Calculated properties

compound, symmetry, case, method, remark, result, measured
platinum monoboride, No. 194, -, r²SCAN, -, energy of formation 0.1 eV/atom, -
Ba₂Rh₂Zn, No. 71, -, HSE03, -, calculated band gap 0.0 eV, -
Ba₂CaCl₆, No. 189, -, HSE06, -, volume 27 Å³/atom, -
Ac₂NOCl, No. 156, -, PBEsol, -, volume 23 Å³/atom, -
Ga₅N₂As₃, No. 160, -, optB88-vdW, -, volume 19 Å³/atom, -
ErLuV₂O₈, No. 82, -, HSE06, -, net moment 0.2 μB/atom, -
PbFe2I6, C2/m, -, HSE06, -, calculated band gap 2.8 eV, -
wurtzite boron phosphide, No. 186, "ε_[11-20] = -0.8%, uniaxial", PET-OMat-S (machine-learned potential), without LO-TO splitting, top optical phonon 807 cm-1, "unstrained BP (zinc blende, F-43m): highest zone-centre phonon 794 cm⁻¹ (300 K, Raman scattering)"
Cs2K2Cd4As3P, Cm, -, TM, doubtful: it includes the strain energy of another functional's geometry, energy of mixing from CsKCd2P2 and CsKCd2As2 in the P-3m1 structure 1.914 meV/atom, -
Ag2B2TeS2Se, C2, +3.6% biaxial strain in the (001) plane, PET-OMAD-S (machine-learned potential), -, volume 19 Å³/atom, -
Cs₂H₂S, No. 15, -, HSE06, -, calculated smallest direct gap 3.910 eV, -
L10 NiFe, No. 123, -, r²SCAN, -, density of states within about 0.2 eV of the Fermi level 0.635 states/eV per atom; mean Fermi velocity 4.853 10⁵ m/s; spin polarisation near the Fermi level -53.29 %; largest spin moment on one atom 2.971 μB, "Fe0.5Ni0.5 (alloy, Fm-3m): ordered moment 2.54 μB (single crystal, for Fe, 300 K, disordered, neutron scattering)"
Pb₅CdS₅Se, No. 156, "ε_[0001] = +2%, uniaxial", PBEsol, -, volume 25 Å³/atom, -
In2Al2SbAs3, P-4m2, +1.5% uniaxial strain along [001], HSE06, -, calculated band gap 0.9 eV, -
La₂IrAg, No. 11, -, BEEF-vdW, -, energy of formation -0.6 eV/atom, -
Cs₄IF₃, No. 221, -, PBEsol, -, hole mass (harmonic mean over directions) 0.706 m_e; shear modulus (Hill average) 7.11 GPa; Young's modulus (Hill average) 18.40 GPa; highest zone-centre vibration of the computed cell 147.9 cm⁻¹; Poisson's ratio (Hill average) 0.293; longitudinal speed of sound in a polycrystal 2.499 km/s, -
BaPt₄In, No. 216, -, r²SCAN, -, volume 20 Å³/atom, -
ordered K₀.₅Rb₁.₅PtH₂, No. 115, "-2.4% [100] uniaxial strain, lateral dimensions fixed", r²SCAN+D3(BJ), -, calculated band gap 2.2 eV, -
PtAg₅, No. 189, -, SCAN, doubtful: it includes the strain energy of another functional's geometry, energy of formation 0.0 eV/atom, -
GaAlNSb, No. 9, -, TM, -, energy of formation -0.3 eV/atom, -
Ca2CuPt3, R-3m, -, PET-OMat-S (machine-learned potential), -, bulk modulus 113 GPa, -
YVN₂, No. 194, -, r²SCAN, without LO-TO splitting, top optical phonon 700 cm-1, -
Zn2Ga3AlO8, R-3m, -1.5% biaxial strain in the (0001) plane, DD-RSH-CAM, -, calculated band gap 6.6 eV, -
GaAl₂BAs₄, No. 156, -, PET-OMAD-S (machine-learned potential), without LO-TO splitting, top optical phonon 603 cm-1, -
Cu₂CrInO₄, No. 12, -, PET-OMat-S (machine-learned potential), not the ground state, elastic Debye temperature 357.2 K, -
VZn₅, No. 10, cell parameters taken from ZrZn₅, PET-OMat-S (machine-learned potential), -, lowest optical phonon at the zone centre (negative if imaginary) 85.58 cm⁻¹, -
MoNiGa, No. 74, -, SOGGA, -, density of states within about 0.2 eV of the Fermi level 0.558 states/eV per atom, -
ordered Na₀.₅Li₀.₅Cl₀.₇₅Br₀.₂₅, No. 123, -, PBEsol, -, calculated band gap 5.1 eV, -
Pb₄SnSe₂Te₃, No. 160, -, GFN1-xTB (tight binding), -, volume 27 Å³/atom, -
Mg₆Ti₂NbPb₃, No. 12, -, PBEsol, without LO-TO splitting, top optical phonon 293 cm-1, -
K₃HCl₂, No. 164, "ε_[11-20] = +1.5%, uniaxial", HSE06+BSE, -, binding energy of the lowest direct exciton 1.641 eV; energy of the lowest bright exciton 3.607 eV; refractive index at 589 nm with excitons 1.792, -
Cu₃AsTe₄, No. 121, -, rev-vdW-DF2+SOC, -, density of states within about 0.2 eV of the Fermi level 0.355 states/eV per atom, -